Calculated properties

| Crystal | Space group | Case | Method | Remark | Result | measured |
|---|---|---|---|---|---|---|
| LiAlPb2O6 (lithium aluminum lead oxide) | R3 | - | MACE-MPA-0 (machine-learned potential) | - | compression modulus 82 GPa | - |
| Ni2AuIn4 intermetallic | R-3m | - | SevenNet-l3i5 (machine-learned potential) | - | Hill shear modulus 18.70 GPa; polycrystalline Young's modulus (Hill) 51.93 GPa; Poisson's ratio (Hill) 0.389; longitudinal sound speed in the polycrystalline material 3.376 km/s; S-wave velocity of the polycrystalline material 1.441 km/s; θD^el 177.5 K | - |
| Pt2PdNi4 intermetallic | C2/m | spins ferromagnetic | PBEsol | - | formation energy from the elements -0.02 eV/atom | - |
| LaPtAuZn2 intermetallic | P4/nmm | - | r2SCAN | - | formation energy from the elements -0.76 eV/atom | - |
| KSnAs (potassium tin arsenide) | P6_3mc | - | r2SCAN | - | theoretical density 4.066 g cm⁻³; average nearest-neighbour interatomic distance 2.921 Å; a-axis lattice constant 4.142 Å; c lattice constant 12.80 Å; average distance from the As site to its 3 nearest neighbors 2.730 Å | a = 4.1, c = 12.824 Å (298 K, powder XRD) |
| La2CrAlO6 | P4/mmm | - | PBEsol | not the ground state | elastic stiffness coefficient c33 398.6 GPa; elastic stiffness coefficient c44 116.4 GPa; largest atomic spin magnetic moment 2.322 μB; Poisson's ratio (Hill) 0.248; longitudinal sound speed in the polycrystalline material 7.413 km/s; S-wave velocity of the polycrystalline material 4.291 km/s | - |
| HfSn4S8Se2 | C2/m | +3% biaxial strain in the (001) plane | r2SCAN+D3(BJ) | - | longest Se bond length in the first coordination shell 2.693 Å; (001) out-of-plane strain -3.072 % | - |
| XeF2 | I4/mmm | +0.75% uniaxial strain along [001] | HSE06+BSE | - | exciton binding energy (lowest direct state) 3.508 eV; energy of the lowest optically active exciton 2.736 eV | - |